First-principles data

Formula, Symmetry, Case, Method, Average volume per atom [Å³/atom], measured
MgV2O4, Cmcm, ferromagnetic (010) planes stacked antiferromagnetically, PBEsol, 9.2, MgV2O4 (Fd-3m): volume = 10.66 Å³/atom (diffraction)
HfMoN2, P-6m2, (10-10)-plane biaxial strain: -1.5%, PET-MAD-S 1.6 (machine-learned potential), 10.8, -